First-principles data

| Crystal | Symmetry | Case | Functional | Remark | Result | experiment |
|---|---|---|---|---|---|---|
| orthorhombic ZnHgCd₂S₄ | Amm2, no. 38 | - | Stillinger-Weber (force field) | - | softest optical mode frequency at q = 0 (negative if unstable) 77.13 cm^-1 | - |
| TaRuAs | F-43m | -1.5% biaxial strain in the (111) plane | DFT-r2SCAN | - | unit-cell edge length a 5.910 Å; theoretical density 11.49 g/cc; mean NN distance 2.550 Å; shortest Ta–X distance (X in the first shell) 2.549 Å; maximum distance from Ta to its first-shell neighbors 2.591 Å; strain perpendicular to the (111) plane 1.475 % | - |
| cubic TlPN₂ | Fd-3m, no. 227 | - | DFT-HSE06 | doubtful | E_form -0.05 eV atom⁻¹ | - |
| orthorhombic NbScO₄ | Cmc2₁, no. 36 | ε_biax = +1.6% in the (001) plane | HSEsol | - | computed bandgap energy 4.34 eV | unstrained NbScO4 (monoclinic wolframite-type, P2/c): band gap 4.8 eV (powder, UV-vis diffuse reflectance) |
| trigonal Zn₂Ag₂LaMg | P-3m1, no. 164 | - | rev-vdW-DF2 | - | E_form -0.28 eV atom⁻¹ | - |
| trigonal Zn₂CdSe₃ | P3m1, no. 156 | P = 4.5 GPa | DFT-HSE06 | without LO-TO splitting | highest-frequency Γ mode without LO–TO splitting 248 cm^-1 | - |
| cubic ZrO2 | Fm-3m | - | PBEsol+U | - | ⟨ε∞⟩ 5.865; isotropically averaged refractive index n(λ → ∞) 2.422; Δn (ne − no) 0.000 | electronic permittivity 4.8 (cubic), refractive index 2.18 (cubic, at 589 nm, cubic zirconia); ZrO2 (baddeleyite, P21/c): size of the birefringence 0.07 (greatest minus least index) |
| hexagonal InTaS₂ | P-6m2, no. 187 | uniaxially strained by +2.4% along [0001] | DFT-PBEsol | doubtful: two programs disagree under PBEsol | intrinsic resistivity at 300 K 36.1 micro-ohm cm | - |
| rhombohedral TeS₂ | R-3m, no. 166 | uniaxially strained by +1.2% along [11-20] | r²SCAN+D3(BJ) | - | mean atomic volume 24.9 Å^3/atom | - |
| orthorhombic CuIn | Cmcm, no. 63 | - | DFT-HSE06 | - | computed bandgap energy 0.00 eV | - |
| trigonal Cd₃BeS₃Se | P3m1, no. 156 | P = 1 GPa | DFT-PBEsol | - | mean atomic volume 22.4 Å^3/atom | - |
| CaGeTe2 | P4/mmm | - | DFT-PBEsol | - | θD^el 248.7 K | - |